[LDA (VWN)] Ni6PdMn2 [C2/m]: net magnetic moment = 1.09 μB per atom
[LDA] LiPS [P2_1/m]: shear modulus (Hill average) = 21.27 GPa, Young's modulus (Hill average) = 54.00 GPa, Poisson's ratio (Hill average) = 0.269
[r2SCAN] Ca3HfMn2O9 [P-3m1]: computed band gap = 2.28 eV
[HSE06] blue gold (In2Au), -1.5% (110) biaxial strain: density of states within about 0.2 eV of the Fermi level = 0.302 states/eV per atom, mean Fermi velocity = 13.51 10⁵ m/s, mean in-plane stress, positive in tension = -1.640 GPa
[r2SCAN] SnCu3 [P6_3/mmc], -2.4% (11-20) biaxial strain: reflectance at 589 nm = 60.61 %, refractive index at 589 nm = 2.776, extinction coefficient at 589 nm = 3.733, refractive index at 193 nm = 1.271, extinction coefficient at 193 nm = 2.078
[HISS] Cr3Fe2O12 [P2_1/c], keeping the Fe2Se3O12 lattice: computed band gap = 3.64 eV
[RS-DDH] CoPbNaH6 [F-43m]: computed band gap = 2.87 eV
[rev-vdW-DF2] W3Se4Te2 [P3m1], 3 GPa: computed smallest direct gap = 0.969 eV
[LDA] C5H3ClN2O2 [P1]: computed smallest direct gap = 2.708 eV
[LDA] MnFeRhGe [F-43m], -0.8% biaxial strain in the (111) plane: density of states within about 0.2 eV of the Fermi level = 0.640 states/eV per atom, mean Fermi velocity = 1.758 10⁵ m/s, spin polarisation near the Fermi level = 91.80 %, largest spin moment on one atom = 2.830 μB, magnetocrystalline anisotropy (positive for an easy axis) = -0.011 meV/atom, magnetocrystalline anisotropy per volume (positive for an easy axis) = -0.145 MJ/m³
[PBEsol+DMFT] V3SSe5 [Cm], keeping the Mo3SSe5 lattice: computed band gap = 0.00 eV
[HSE06@PBE] InLiTe2 [I-42d], keeping the LiGaTe2 lattice: computed smallest direct gap = 2.431 eV [expt.: unstrained InLiTe2 (tetragonal, I-42d): band gap 1.5 eV (direct)]
[MACE-MPA-0 (machine-learned potential)] Co4WNb [F-43m]: bulk modulus = 239 GPa
[LDA] Co2O3 [Ia-3]: computed band gap = 0.21 eV [expt.: Co2O3 (phase not stated): band gap 1.8 eV (approximate value)]
[r2SCAN] BiCa5PO2 [Cm] (remark: doubtful): mean electron effective mass = 0.29 electron masses
[PET-OMAD-S (machine-learned potential)] SnTe [Pm-3m]: volume = 27.5 Å³ per atom [expt.: SnTe (Fm-3m): volume 31.11 Å³/atom (diffraction)]
[r2SCAN] Sn3GeSi8 [Cm], -0.75% uniaxial strain along [001]: volume = 25.2 Å³ per atom
[r2SCAN] HfCaO3 [R-3]: bulk modulus = 145 GPa
[AM05] ordered ScSn0.75Ge0.25 [Pmm2]: density of states within about 0.2 eV of the Fermi level = 0.585 states/eV per atom
[MACE-MPA-0 (machine-learned potential)] Ni6TiGe6 [P6/mmm]: elastic constant C44 = 68.72 GPa, Poisson's ratio (Hill average) = 0.297, longitudinal speed of sound in a polycrystal = 5.708 km/s, transverse speed of sound in a polycrystal = 3.068 km/s, elastic Debye temperature = 429.1 K
[r2SCAN] Al3Ga2BAs6 [Cm]: lattice constant a = 20.32 Å, lattice constant b = 3.908 Å, lattice constant c = 6.801 Å, density = 4.433 g/cm³, mean distance to the nearest neighbour = 2.331 Å, β of the conventional cell = 109.2 °
[r2SCAN+D3(BJ)] ScHSSe [Cmc2_1]: volume = 21.5 Å³ per atom
[PBEsol] ordered K0.5Rb0.5LaO2 [P-6m2]: volume = 18.8 Å³ per atom
[HSE06+D3] C7H5NO5 [P-1], -0.8% (100) biaxial strain: longest distance from C to its first shell of neighbours = 1.463 Å, strain normal to the (100) plane = 1.151 %
[r2SCAN] Nb2RuPd3Si4 [P-4m2], at 15 GPa: lattice constant a = 3.693 Å, lattice constant c = 10.47 Å, density = 8.360 g/cm³, mean distance to the nearest neighbour = 2.401 Å, mean distance from the Pd site to its first shell of neighbours = 2.504 Å
[PBEsol] Pt2Ge [P63/mmc], on the lattice of Ni2Ge: density of states within about 0.2 eV of the Fermi level = 0.409 states/eV per atom
[HISS] ordered Cu3Sn0.5Ge0.5 [P4/mmm]: computed band gap = 0.00 eV
[HSE06] FeTeBr [R3m] (remark: not the ground state): largest spin moment on one atom = 1.747 μB
[DD-r2SCANH] Cd3SiS2F6 [P-3m1]: computed band gap = 5.19 eV
[MS2] SnTaHfSe6 [Cm]: density of states within about 0.2 eV of the Fermi level = 0.239 states/eV per atom
[AM05] TiZr4C4 [I4/m] (remark: doubtful: it includes the strain energy of another functional's geometry): formation energy = -0.80 eV per atom
[r2SCAN] BeZnPb2As4 [Fmm2]: lattice constant a = 8.340 Å, lattice constant b = 8.346 Å, lattice constant c = 11.53 Å, density = 6.528 g/cm³, mean distance to the nearest neighbour = 2.418 Å